crystal; symmetry; system; functional; remark; result; observed
hexagonal TaB2; -; -; DFT (PBE); -; atomic volume 9.2 Å3/atom; volume 8.81 Å³/atom (diffraction)
NaCuSn; P6_3/mmc, no. 194; -; DFT (PBE); -; formation energy per atom -0.03 eV/atom; -
Cs6OBr4; R-3c, no. 167; (10-10)-plane biaxial strain: -2.25%; SCAN; -; atomic volume 41.9 Å3/atom; -
HfZrO4; Pmmn; -; DFT (PBE); -; largest Hf–ligand distance in the first coordination shell 2.067 Å; -
TiSiC2; P6_3mc, no. 186; -; WC; -; CBM effective mass 0.67 mₑ; -
B2NP; P3m1; -; SevenNet-l3i5 (machine-learned potential); doubtful: it relaxed to a cell whose proportions differ from the given one's by over 8%; "Hill-averaged shear modulus G_H 138.9 GPa; Hill Young's modulus E_H 352.8 GPa; elastic stiffness coefficient c11 397.2 GPa; elastic stiffness coefficient c12 162.0 GPa; elastic stiffness coefficient c13 139.7 GPa; elastic stiffness coefficient c33 667.5 GPa"; -
hexagonal GeSb4Te7; P-3m1, no. 164; (0001)-plane biaxial strain: -1.2%; HSE06@PBE; doubtful: the step to a band edge, which was taken from another method's bands, may not hold here; computed E_g 0.37 eV; GeSb4Te7 (amorphous): optical gap 0.5 eV (film, optical transmission)
TiSTe; R3m, no. 160; at a pressure of 2 GPa; PBE+D3(BJ); -; "cell length a 3.442 Å; unit-cell parameter c 18.26 Å; calculated density 5.516 g/cm^3; average nearest-neighbor distance 2.520 Å; average Ti-site bond length (3 nearest neighbors) 2.388 Å"; -
CaBe2As2; P-3m1, no. 164; -; GW (G0W0@PBE); -; computed E_g 1.39 eV; -
AgP2BiSe6; -; 2D form; DFT (PBE); -; computed E_g 1.44 eV; -
ordered GaSe0.5S0.5; R3m, no. 160; -; SevenNet-l3i5+D3(BJ) (machine-learned potential); -; lowest q = 0 optical phonon frequency ν_opt (minus sign if imaginary) 52.37 cm^-1; -
WMoS4; P-6m2; +0.75% biaxial strain in the (0001) plane; GW (G0W0@LDA); -; computed E_g 1.29 eV; unstrained WMoS4 (alloy, P63/mmc): band gap 1.4 eV (photoluminescence at ambient conditions)